Experiment gives GeSe (Pnma) a smallest direct gap of 1.52 eV (nanostructure, 4 layers, diffuse reflectance). A 2D form of α-germanium selenide (4-layer) was studied in DFT-LDA, where its calculated smallest direct gap equals 0.797 eV.